First-principles data

Within PBE+D3(BJ), Cu2AsBr [P3m1, #156] (+3% [11-20] uniaxial strain, lateral dimensions fixed) is found to have a computed energy band gap of 0.00 eV.
Within HSE06@PBE, Mg5HgTe6 [P3m1, #156] is found to have a computed energy band gap of 1.70 eV.
MgCoAsCl [P3m1, #156] was studied in HSE06 hybrid DFT, where its computed energy band gap equals 0.00 eV.
TlGa2P3 [I-4m2, #119] was studied in r2SCAN meta-GGA, where its computed energy band gap equals 0.75 eV.
Within DFT (PBEsol), ScGa2N3 [Cm, #8] is found to have a computed energy band gap of 2.17 eV.
Mn2AuAl [Pmmm] (-0.75% biaxial strain in the (001) plane) was studied in DFT-LDA, where its computed energy band gap equals 0.00 eV.
Within r2SCAN meta-GGA, In2GaP2As [Imm2] is found to have a computed energy band gap of 0.79 eV.
Measurements on HfO2 (P21/c) find a band gap of 5.8 eV (monoclinic). monoclinic hafnium dioxide [P21/c, #14] was studied in HSE06@PBE, where its computed energy band gap equals 5.78 eV.
Experimentally, GaAs0.75P0.25 (alloy, F-43m) has a band gap of 1.72 eV (film, photoluminescence). ordered GaAs0.75P0.25 [P-43m, #215] (in the In4As3P lattice) was studied in B3LYP (remark: doubtful: the run may have ended in a false, metastable or unconverged electronic or spin state), where its computed energy band gap equals 0.00 eV.
WMo3Se2Te6 [P3m1, #156] was studied in HSEsol, where its computed energy band gap equals 1.03 eV.
ordered MnS0.5Te0.5 [P-6m2, #187] was studied in r2SCAN+rVV10, where its computed energy band gap equals 0.19 eV.
Within HSE06@PBE, Cd3SeTe2 [P3m1, #156] is found to have a computed energy band gap of 1.07 eV.